formula  symmetry  case  functional  remark  result  expt.
tetragonal Fe5Co2Ni  I4/mmm, no. 139  under biaxial strain of +2% in the (001) plane, other dimensions fixed  BEEF-vdW  -  magnetic moment per atom 2.20 μB per atom  -
trigonal IrCoPbO6  P-31m, no. 162  -  vdW-DF-cx  doubtful: it includes the strain energy of another functional's geometry  ΔE vs. P312 order 63.48 meV/atom  -
rhombohedral HgCd3Zn4Te8  R3m, no. 160  +3.6% shear deformation between [0001] and [1-100]  Stillinger-Weber (force field)  -  strain energy 2.027 meV/atom; shear stress 0.586 GPa  -
tetragonal TaPd5Zn4  P4/mmm, no. 123  -  MACE-MPA-0 (machine-learned potential)  -  mean atomic volume 14.9 A^3/atom  -
Hg5S2Te3  I-4m2  -  Stillinger-Weber (force field)  -  softest optical mode frequency at q = 0 (negative if unstable) 32.13 1/cm  -
rock-salt gallium monophosphide  Fm-3m, no. 225  -  PBEsol  -  formation energy -0.06 eV per atom  GaP (F-43m): formation enthalpy = -103.8 kJ/mol (from red phosphorus)
orthorhombic Pb2Si2CGe3  Cmm2, no. 35  -  HSE12s  -  computed band gap E_g 0.00 eV  -
rhombohedral In7Te10  R32, no. 155  pressurized to 6 GPa  CAM-B3LYP  -  computed minimum direct band gap 4.257 eV  -
Ti2CuAl2  I4mm  -2% biaxial strain in the (001) plane  r²SCAN  -  mean atomic volume 14.7 A^3/atom  -
rhombohedral PbHg2BeTe4  R3m, no. 160  -  LAK  -  m_e* 0.40 m_e  -
ScIn2Al2As5  R3m  -  PET-OMAD-S (machine-learned potential)  -  polycrystalline shear modulus in the Voigt-Reuss-Hill approximation 11.32 GPa; isotropic Young's modulus in the Voigt–Reuss–Hill (VRH) scheme 31.94 GPa; C11 92.01 GPa; C12 44.74 GPa; C13 39.01 GPa; C33 107.5 GPa  -
orthorhombic RaSr2PdO5  Immm, no. 71  +0.8% [010] uniaxial strain  r²SCAN  -  computed band gap E_g 0.00 eV  -
Cd2Hg2SSe3  P3m1  -  PET-MAD-S 1.6 (machine-learned potential)  -  formation energy -0.50 eV per atom  -
tetragonal FeAlSn  I4mm, no. 107  under biaxial strain of +2.25% in the (001) plane, other dimensions fixed  SOGGA11  -  N(E) within ~0.2 eV of E_F 0.242 states/eV per atom; mean magnitude of the group velocity on the Fermi surface 5.037 10⁵ m/s; spin polarization near the Fermi level 79.72 %; maximum spin magnetic moment on a single atom 1.234 Bohr magnetons; strain energy 8.854 meV/atom; avg. in-plane stress (+ = tension) 4.312 GPa  -
tetragonal Li3MgV2Pd18  I4mm, no. 107  -  PBEsol  -  magnetic moment per atom 0.00 μB per atom  -
Hf3Ta4TiSi4  Amm2  -2% biaxial strain in the (001) plane  r²SCAN  -  N(E) within ~0.4 eV of E_F 0.501 states/eV per atom; strain energy 16.57 meV/atom; avg. in-plane stress (+ = tension) -8.240 GPa  -
Ba4SnGe3O12  P1  -1% biaxial strain in the (001) plane  r²SCAN  doubtful  hole eff. mass (directional harmonic avg.) 3.015 m_e  -
B2 VRu  Pm-3m  -  r²SCAN  -  cell parameter a 2.986 Å; mass per unit volume 9.479 g/cc; average nearest-neighbour interatomic distance 2.586 Å; shortest bond length from V to its first coordination sphere 2.586 Å; longest V–neighbour distance in the first coordination sphere 2.586 Å  a = 2.99 Å (diffraction)
monoclinic Mg2Ge2PSb3  C2, no. 5  -  PET-MAD-S 1.6 (machine-learned potential)  -  mean atomic volume 28.8 A^3/atom  -
cubic Ti3InN  Pm-3m, no. 221  -1.6% [001] uniaxial strain  r²SCAN  -  strain energy -1.482 meV/atom; uniaxial normal stress (compression negative) 0.872 GPa  -
tetragonal MnFe2MgN  P4/mmm, no. 123  ε_biax = +1% in the (001) plane  WC  -  N(E) within ~0.2 eV of E_F 0.801 states/eV per atom; spin polarization near the Fermi level -31.84 %; maximum spin magnetic moment on a single atom 1.457 Bohr magnetons  -
tetragonal AlCrNi2C  P4/mmm, no. 123  -  PBEsol  -  mean atomic volume 10.6 A^3/atom  -
Pb3CdSSe3  Imm2  +1% uniaxial strain along [100]  PBEsol  -  hole eff. mass (directional harmonic avg.) 0.231 m_e  -
W2Ag  Fmmm  -  PBEsol  -  computed band gap E_g 0.00 eV  -